Calculated properties

| Compound | Symmetry | System | Theory | Remark | Result | measured |
|---|---|---|---|---|---|---|
| HgTe | F-43m | +0.8% uniaxial strain along [110] | Stillinger-Weber (force field) | without LO-TO splitting | ω_max(Γ) 171 cm-1 | HgTe (zinc blende, F-43m): highest zone-centre phonon = 116 cm⁻¹ (film, 1.5 K, resonant Raman scattering) |
| Ta2O5 | Pmmn | - | SevenNet-0 (machine-learned potential) | - | atomic volume 14.2 Å³ per atom | Ta2O5 (Pmmm): volume = 12.73 Å³/atom (diffraction) |
| Ga7P4As3 | R3 | +1% biaxial strain in the (0001) plane, other dimensions held | HSE06@PBE | - | calculated E_gap 1.88 eV | - |
| Al2PSb | R3m | +2% biaxial strain in the (0001) plane | PBEsol | - | atomic volume 25.4 Å³ per atom | - |
| Sr2NdMn2O7 | I4/mmm | - | PBE+U | - | atomic volume 12.8 Å³ per atom | - |
| Ta3VO10 | Pm | at 2.5 GPa | PBEsol | - | atomic volume 13.2 Å³ per atom | - |
| InGa3Te4 | P3m1 | - | PBE+D3(BJ) | doubtful: the gap is so narrow that the bands may be crossed or inverted | calculated E_gap 0.04 eV | - |
| Zn2PbGeO6 | R3 | - | PBE | doubtful: the gap is so narrow that the bands may be inverted | direction-averaged hole mass mh (harmonic mean) 2.101 m_e | - |
| In4P2NSb | R3m | +1% biaxial strain in the (0001) plane | r2SCAN+rVV10 | - | calculated E_gap 0.00 eV | - |
| InCu7O4 | P2/m | - | MACE-MPA-0+D3(BJ) (machine-learned potential) | - | atomic volume 13.5 Å³ per atom | - |
| fluorite-type Al2Cu | - | -1% biaxial strain in the (001) plane | PBEsol | - | atomic volume 15.4 Å³ per atom | unstrained Al2Cu (I4/mcm): volume = 14.96 Å³/atom (diffraction) |
| Ga4PAsSb2 | R3m | - | PBE | - | atomic volume 26.1 Å³ per atom | - |
| In2Ga3ScN6 | P3m1 | - | PET-OMAD-S (machine-learned potential) | without LO-TO splitting | ω_max(Γ) 682 cm-1 | - |
| Al2Ru | P-3m1 | - | PBEsol | - | average DOS within approximately ±0.2 eV of the Fermi level 0.588 states/eV per atom; ⟨vF⟩ 5.215 10⁵ m/s | - |
| TiMoCo | Ima2 | -1.2% biaxial strain in the (100) plane | PBEsol | - | calculated E_gap 0.00 eV | - |
| ordered Sn0.2Si0.8 | Cm | -1% biaxial strain in the (010) plane | GFN1-xTB (tight binding) | - | ΔE vs. the undeformed cell 2.271 meV per atom; average in-plane stress (tensile positive) -1.550 GPa | - |
| ordered Rb0.5K0.5Au | Fm-3m | at 4 GPa | MACE-MPA-0 (machine-learned potential) | - | lowest Γ-point phonon frequency excluding acoustic modes (imaginary reported as negative) 43.79 cm-1 | - |
| CuBi | P63/mmc | +3.6% uniaxial strain along [1-100], other dimensions held | PET-MAD-S 1.6 (machine-learned potential) | without LO-TO splitting | ω_max(Γ) 176 cm-1 | - |
| ScBi2FeO6 | R3 | - | r2SCAN | not the ground state; doubtful | me* 3.68 m_e | - |
| ordered Cd0.625Mg0.375Te | Cm | - | PBE | - | me* 0.10 m_e | - |
| ordered MgSn0.5Si0.5O3 | R3 | - | rigid-ion Morse (force field) | without LO-TO splitting | ω_max(Γ) 830 cm-1 | - |
| chalcopyrite AgGaSe2 | I-42d | - | r2SCAN | - | mass per unit volume 5.599 g/cm³; mean nearest-neighbor separation 2.480 Å; a 6.011 Å; lattice constant c 11.02 Å; average nearest-neighbor distance at the 4-coordinate Se site 2.537 Å | density = 5.84 g/cm³ (chalcopyrite, X-ray), a = 5.985, c = 10.9 Å (chalcopyrite, 298 K) |
| P-AuBr | - | -2.4% biaxial strain in the (001) plane | PBE+D3(BJ) | - | atomic volume 26.8 Å³ per atom | unstrained AuBr (P42/ncm): volume = 28.02 Å³/atom (diffraction) |
| rutile GeO2 | P42/mnm | - | PBE | - | a 4.467 Å; lattice constant c 2.894 Å; mass per unit volume 6.017 g/cm³; mean nearest-neighbor separation 1.892 Å; shortest bond length from Ge to its first coordination sphere 1.892 Å; maximum distance from Ge to its first-shell neighbors 1.940 Å | a = 4.396 Å (298 K, X-ray powder diffraction), density = 6.239 g/cm³ (tetragonal, 298 K) |